Computed values

ZrOS (space group P213) / LDA / atomic volume: 14.8 Å³/atom; vs experiment: volume = 15.40 Å³/atom (diffraction)